{"formula": "K3SbO4", "sg": "P-43n", "case": "-3% biaxial strain in the (001) plane", "xc": "SCAN", "conduction-band effective mass [m0]": 0.49}
{"formula": "UAsTe", "sg": "P4/nmm", "xc": "r2SCAN", "volume per atom [Å³ per atom]": 26.2, "lab value": "volume = 25.36 Å³/atom (diffraction)"}